Calculated properties

With optB88-vdW, we obtain for Nb₅Mo [#65] a computed bandgap energy of 0.00 eV.
With HSE06 hybrid DFT, we obtain for Rh₄Ru [#166] (on the lattice of Rh4Ni) a computed bandgap energy of 0.00 eV.
Calculations on Sr₂Lu₂O₅ [#123] with HSE06 hybrid DFT yield a computed bandgap energy of 3.65 eV.
Calculations on Zr₂Ag₂In₃Sn [#69] with HSE06 hybrid DFT yield a computed bandgap energy of 0.00 eV.
Calculations on MgZn₂InGaO₆ [#6] (+0.5% biaxial strain in the (001) plane) with PBE0@PBE yield a computed bandgap energy of 3.44 eV.
With DD-r2SCANH, we obtain for C9H7N5 [P-1] (at 3 GPa) a computed bandgap energy of 5.89 eV.
Calculations on Y₃Pd₂Al₇ [#166] with mBEEF yield a computed bandgap energy of 0.00 eV.
Calculations on TiGeO4 [I-4] with CAM-B3LYP yield a computed bandgap energy of 9.45 eV.
With HSE06 hybrid DFT, we obtain for Hf4Sb2AsP [P-3m1] a computed bandgap energy of 0.00 eV.
Calculations on TaIrGe [#111] with optB86b-vdW yield a computed bandgap energy of 0.00 eV. When TaIrGe (cubic half-Heusler (LiAlSi-type), F-43m) is measured, the band gap is 1.64 eV (ceramic, 300 K, UV-vis diffuse reflectance).
With r2SCAN meta-GGA, we obtain for fcc Sn a computed bandgap energy of 0.00 eV. In the lab, Sn (α) shows a band gap of 0.0 eV (0 K, direct).
With AM05, we obtain for La₂Mn₃ZnSi₄ [#115] (no spin) a computed bandgap energy of 0.00 eV.